First-principles data

Formula  Symmetry  System  expt.  Theory  Remark  Result
sulphur (S)  P3121  -  S (Fddd): Young's modulus 19.5 GPa; S (amorphous, glassy): shear modulus 2.1 GPa (273 K), Poisson's ratio 0.379 (273 K)  MACE-MPA-0 (machine-learned potential)  doubtful: it relaxed to a cell whose proportions differ from the given one's by over 8%  shear modulus (VRH average) 3.13 GPa; polycrystalline Young's modulus (Hill) 8.35 GPa; Hill-averaged Poisson ratio 0.333
CuLi2F3  Immm  at 4.5 GPa  -  PBE+D4  -  volume per atom 9.3 A^3/atom
AuInS  Cmme  -  -  PET-MAD-S 1.6 (machine-learned potential)  -  formation energy per atom -0.09 eV per atom
Cd2SbCl  P3m1  -  -  PET-OMat-S (machine-learned potential)  -  min. optical phonon freq. at Γ (imag. as negative) 39.61 cm-1
Nd2PdO4  I4/mmm  -  -  AM05+U  doubtful  density of electronic states g(E) within roughly 0.2 eV on either side of the Fermi level 0.271 states/eV per atom; spin polarisation near the Fermi level 6.40 %
HfSiC2  P3m1  -1.5% biaxial strain in the (11-20) plane, other dimensions held  -  GGA-PBE  without LO-TO splitting  highest-frequency Γ mode without LO–TO splitting 871 cm-1
defect chalcopyrite CdGa2Se4  I-4  -  smallest direct gap 2.41 eV (optical absorption)  HSE06@PBE  -  calculated minimum vertical band gap 2.099 eV
zirconium monosilicide (ZrSi)  P63/mmc  -1.6% biaxial strain in the (0001) plane  -  LDA  -  energy relative to the unstrained structure 4.678 meV/atom; average in-plane stress (tensile positive) -2.242 GPa
indium monotelluride (InTe)  P63/mmc  -  InTe (Fm-3m): volume 29.22 Å³/atom (diffraction)  r2SCAN+rVV10  -  volume per atom 35.9 A^3/atom
SnSe2  -  sheet  -  GGA-PBE  -  CBM depth below vacuum 5.48 eV
InAl3Sb4  Pmm2  -  -  r²SCAN  -  density of electronic states g(E) within roughly 0.2 eV on either side of the Fermi level 0.594 states/eV per atom
Al5GaN6  R3  -  -  GGA-PBE  -  volume per atom 10.8 A^3/atom
Ir2SrPbO6  P-6m2  -  -  SevenNet-l3i5 (machine-learned potential)  -  volume per atom 14.0 A^3/atom
Ge2STe  Cm  -2% biaxial strain in the (001) plane  -  GLLB-SC  doubtful  hole eff. mass (directional harmonic avg.) 0.402 m_0
Al2InGa2N5  R3m  -  -  MACE-MPA-0+D3(BJ) (machine-learned potential)  -  min. optical phonon freq. at Γ (imag. as negative) 89.73 cm-1
NiRu2Nb3C3  Pmma  -  -  GGA-PBE  -  net magnetization 0.00 μB per atom